Computed values

Pt (Fm-3m) / DFT (PBE) / C44 66.56 GPa / Poisson's ratio (Hill) 0.396 / longitudinal wave velocity of the polycrystalline aggregate 3.977 km/s / transverse elastic wave velocity in the polycrystal 1.653 km/s / Debye temperature from elastic constants 223.0 K; vs experiment: C44 76.5 GPa (single crystal, 300 K), Poisson's ratio 0.387 (polycrystal, 291 K, pure, cast), longitudinal speed of sound 3900 m/s (298 K), transverse speed of sound 1.67 km/s (polycrystal, 293 K), Debye temperature 225 K
VO2 (Fm-3m, no. 225) / MACE-MPA-0 (machine-learned potential) / lowest optical phonon frequency at Γ (imaginary shown as negative) 184.4 cm-1
LaFeO3 (R-3c), at 8 GPa / SCAN / average DOS within approximately ±0.2 eV of the Fermi level 0.356 states/eV per atom / spin polarisation of the electronic states near the Fermi level -45.87 % / largest local spin magnetic moment μ_spin 3.271 μ_B; vs experiment: LaFeO3 (orthorhombic perovskite, Pnma) at ambient pressure: ordered moment 3.9 μB (for Fe)
ordered Mg0.25Zn0.75O (Pmm2, no. 25) / DFT (PBEsol) (remark: doubtful) / reciprocal of the direction-averaged inverse hole effective mass 0.601 m_e
Sr2ZrTiO6 (Pmm2, no. 25), at p = 6 GPa / r2SCAN meta-GGA / me* 1.23 m_e
BaSrHfPbO6 (Pmm2) / DFT (PBE) / volume per atom 15 A^3/atom
Ca3AsBi (Pm-3m) / PET-OMat-S (machine-learned potential) / volume per atom 34 A^3/atom
wurtzite BN, +2.4% strain applied along the [1-100] axis / DFT (PBEsol) / calculated Eg (direct) 7.609 eV; vs experiment: BN (hexagonal (layered), P63/mmc): smallest direct gap 6.42 eV (film, 300 K, photocurrent excitation spectroscopy)
Pb2LaTaO6 (C2/m, no. 12), constrained to the Ba2LaTaO6 lattice / DFT (PBE) / calculated Eg (direct) 2.026 eV
HfVN2 (P4/mmm, no. 123) / MACE-MPA-0 (machine-learned potential) / G_Hill 106.0 GPa / isotropic Young's modulus in the Voigt–Reuss–Hill (VRH) scheme 277.0 GPa / C11 406.6 GPa / C12 177.5 GPa / C13 144.4 GPa / C33 406.5 GPa
Fe6Ga2C (P4/mmm, no. 123), under biaxial strain of -1.2% in the (100) plane / PET-OMat-S (machine-learned potential) / strain energy 3.178 meV/atom / average in-plane stress (tensile positive) -3.849 GPa
LiCoFeF6 (P321) / r2SCAN meta-GGA / net magnetization 0.2 μB per atom
Nb3W3C2N4 (Cm, no. 8) / optB88-vdW / average DOS within approximately ±0.4 eV of the Fermi level 0.176 states/eV per atom
hexagonal TaB2 / PET-OMAD-S (machine-learned potential) / E_form -0.7 eV/atom; vs experiment: formation enthalpy -52 kcal/mol (hexagonal)
In3V3N8 (Pm), +1.2% biaxial strain in the (001) plane / DFT (PBE) / strain energy 1.988 meV/atom / average in-plane stress (tensile positive) 1.855 GPa
NaAuTe (P63/mmc) / DFT (PBEsol) / E_form -0.5 eV/atom
Ba2TiPbO6 (Amm2, no. 38), -4.5% strain applied along the [100] axis / DFT (PBEsol) / a 7.753 Å / unit-cell parameter b 6.026 Å / c-axis length 6.125 Å / density ρ 7.263 g cm⁻³ / nearest-neighbor distance averaged over all atoms 2.095 Å / shortest bond length from Ti to its first coordination sphere 1.808 Å
YInGa2O6 (R3, no. 146), under biaxial strain of +1% in the (10-10) plane / HSE06@PBE / calculated Eg (direct) 3.738 eV
TiCrO2Br2 (Pmm2) / r2SCAN+rVV10 (remark: doubtful: it includes the strain energy of another functional's geometry) / E_form -2.2 eV/atom
PdZnAl6 (Pmmm, no. 47), -3% strain applied along the [100] axis / DFT-LDA / calculated Eg 0.0 eV
Mn2PtNi5 (P4/mmm, no. 123), -1% strain applied along the [100] axis / DFT (PBEsol) / net magnetization 1.2 μB per atom
WMoP2Br2 (P-6m2, no. 187) / r2SCAN meta-GGA / average DOS within approximately ±0.2 eV of the Fermi level 0.931 states/eV per atom
demicheleite-(Br) (BiSBr) (Pnma), +0.75% uniaxial strain along [010] / r2SCAN+D3(BJ) / me* 0.42 m_e
MoSeTe (P-6m2, no. 187) / optB88-vdW / incompressibility 52 GPa
HfMo2N3 (P63/mmc, no. 194) / SevenNet-l3i5 (machine-learned potential) / volume per atom 11 A^3/atom
trigonal Te (P3121), -0.5% biaxial strain in the (0001) plane / PET-MAD-S 1.6 (machine-learned potential) (remark: without LO-TO splitting) / highest-frequency Γ mode without LO–TO splitting 137 cm-1; vs experiment: unstrained Te (trigonal, P3121): highest zone-centre phonon 140 cm⁻¹ (300 K, Raman scattering)
ordered Mg0.75Zn0.25O (Pm-3m, no. 221), under biaxial strain of +1.6% in the (001) plane / HSE06@PBE / calculated Eg (direct) 4.663 eV
GaAl5P3As3 (P3m1, no. 156) / PET-OMat-S (machine-learned potential) / lowest optical phonon frequency at Γ (imaginary shown as negative) 48.25 cm-1
ordered Hf0.75Zr0.25O2 (P-4m2, no. 115) / DFT (PBEsol) / density ρ 9.537 g cm⁻³ / nearest-neighbor distance averaged over all atoms 2.068 Å / a 3.570 Å / c-axis length 10.31 Å / ⟨d⟩ from the Zr site to its 4 NNs 2.073 Å
Ga3Zn (Pm-3m), on the lattice of Au3Zn / DFT (PBEsol) / average DOS within approximately ±0.2 eV of the Fermi level 0.304 states/eV per atom / ⟨vF⟩ 15.87 10⁵ m/s
CaSeO4 (P6222, no. 180) / DFT-LDA / reciprocal of the direction-averaged inverse hole effective mass 2.807 m_e
Ca3SiS (Pm-3m, no. 221) / PET-OMAD-S (machine-learned potential) / E_form -0.9 eV/atom